When PbSnSeTe (P4/mmm) (-1% uniaxial deformation along [110]) is calculated with PBEsol, the E$_{strain}$ is 1.378 meV atom⁻¹ and the applied uniaxial stress (σ > 0 for tension) is -1.422 GPa. We ran PBEsol on YFe$_3$ (R-3m) ((0001) in-plane biaxial strain of +1.6%) and found that its near-Fermi-level density of states (DOS, window half-width ≈ 0.4 eV) is 1.026 states/eV per atom, its spin polarisation near the Fermi level is -18.91 % and its maximum site-projected spin moment is 2.246 μ_B. In the lab, unstrained YFe3 (R-3m) shows an ordered moment of 1.77 μB (polycrystal, for Fe, 2 K, mean over Fe sites). When MgAl (R-3m) (-1% uniaxial deformation along [1-100]) is calculated with PBEsol (remark: without LO-TO splitting), the ω$_{max}$(Γ) is 306 cm^-1. When TiSiS$_2$ (Pmm2) (+1% uniaxial deformation along [100]) is calculated with LDA (remark: doubtful: it includes the strain energy of another functional's geometry), the E$_{strain}$ is 1.181 meV atom⁻¹.